First-principles data

Task: estimate the HISS result for HfZr2S2Te3Se (space group Cm) (remark: doubtful).
Answer: theoretical band gap 0.53 eV

Q: What does GGA-PBEsol give for MgY2Sc(1 1 0) surface (space group P4/mmm) (5.0 Å slab)?
A: The theoretical band gap is 0.00 eV.

Task: estimate the TM result for Cd2HgS3(0 1 0) surface (space group Cmc21) (7.2 Å slab).
Answer: theoretical band gap 1.44 eV

Q: What does HISS give for a (110) slab of TiRh8 (~11 Å thick ({100} of the parent cubic lattice), outermost Rh replaced by Ru)?
A: The theoretical band gap is 0.00 eV.

Task: estimate the DFT-LDA result for RbHg2ScTe4 (space group I222).
Answer: theoretical band gap 1.14 eV

Q: What does HSE give for the (010) surface of La2AgF8 (space group C2/m) (16.9 Å film)?
A: The theoretical band gap is 0.00 eV.

Q: What does HSE give for MgZn3SeTe3 (space group Cm)?
A: The theoretical band gap is 1.91 eV.

Q: What does DFT-LDA give for a (111) slab of CmPd3 (~7 Å thick, outermost Cm replaced by Pb)?
A: The theoretical band gap is 0.00 eV.

Q: What does HSE give for Fe2CoPt3(1 1 0) surface (space group P2/m) (9.2 Å slab)?
A: The theoretical band gap is 0.00 eV.

Q: What does HSE give for the (10-10) surface of LaIr2PdAl4 (space group R-3m) (4.9 Å film)?
A: The theoretical band gap is 0.00 eV.

Q: What does HSE give for a (001) slab of LaAuIn (slab thickness of about 12 Å, indexed in the ordered cell, La atoms nearest the surface replaced with Sr)?
A: The theoretical band gap is 0.00 eV.

Task: estimate the vdW-DF3-opt1 result for Ti4AgAl5 (space group P4/mmm).
Answer: theoretical band gap 0.00 eV

Q: What does EV93 give for SrCaAg4Ge2S8 (space group P222)?
A: The theoretical band gap is 0.87 eV.

Q: What does r2SCAN+D3(BJ) give for Hf4MoPd(1 1 0) surface (space group P4/mmm) (9.4 Å slab)?
A: The theoretical band gap is 0.00 eV.

Task: estimate the HSE result for TiMo2NbC4(0 1 0) surface (space group C2/m) (4.6 Å slab).
Answer: theoretical band gap 0.00 eV

Q: What does HSE give for Ba4SSe3 (space group R-3m)?
A: The theoretical band gap is 2.85 eV.

Task: estimate the HSE03 result for the (11-20) surface of InGa2BAs4 (space group R3m) (3.9 Å film).
Answer: theoretical band gap 2.11 eV

Q: What does HSEsol give for Ni3Ge2 (space group Pmma)?
A: The theoretical band gap is 0.00 eV.

Q: What does HSE give for Ga2Sn2Bi(1 0 0) surface (space group P4/mbm) (8.5 Å slab)?
A: The theoretical band gap is 0.00 eV.

Task: estimate the HISS result for YbCu2Si2 (space group I4/mmm).
Answer: theoretical band gap 0.00 eV
Experiment gives it a band gap of 0 eV (a metal, no gap).

Task: estimate the HISS result for NaCl-type AmP.
Answer: theoretical band gap 0.00 eV

Task: estimate the GW (G₀W₀@HSE06) result for Ge4SeTe2S (space group Cm) (remark: doubtful).
Answer: theoretical band gap 0.28 eV

Task: estimate the DFT-LDA result for CoIrSb2P2 (space group Pc).
Answer: theoretical band gap 0.40 eV

Task: estimate the r2SCAN+D3(BJ)-ATM result for CaScHf2N4(1 1 0) surface (space group Imma) (4.6 Å slab).
Answer: theoretical band gap 0.00 eV

Task: estimate the HSE result for Zr2Ge(10-10) surface (space group P-62m) (6.4 Å slab).
Answer: theoretical band gap 0.00 eV

Task: estimate the r2SCAN+SOC result for TiPdZn2 (space group F-43m).
Answer: theoretical band gap 0.00 eV

Q: What does PBEsol+DMFT give for the (110) surface of NbAuAl (space group I4mm) (8.4 Å film)?
A: The theoretical band gap is 0.00 eV.

Task: estimate the DFT-LDA result for BaAgZn2(11-20) surface (space group R3m) (4.5 Å slab).
Answer: theoretical band gap 0.00 eV

Task: estimate the r²SCAN result for CaV2Ga4(1 0 1) surface (space group I4/mmm) (4.0 Å slab).
Answer: theoretical band gap 0.00 eV

Task: estimate the HSE result for LaIr4Ge6(0 0 1) surface (space group I-42m) (8.9 Å slab).
Answer: theoretical band gap 0.00 eV

Q: What does HSE give for the (110) surface of MgRhCuSn (space group F-43m) (8.9 Å film)?
A: The theoretical band gap is 0.00 eV.

Q: What does HSEsol give for Mg4S2SeTe (space group P4mm)?
A: The theoretical band gap is 1.78 eV.